DFT results

We ran SevenNet-0 (machine-learned potential) on rhombohedral AgBiSe2 (space group R-3m) (-2.4% biaxial strain in the (11-20) plane) and found that its V/N is 24.8 A^3/atom. Experiment gives unstrained AgBiSe2 (R-3m) a volume of 24.77 Å³/atom (diffraction). When a sheet of LiO4I is calculated with PBEsol, the electron affinity (EA) is 5.96 eV.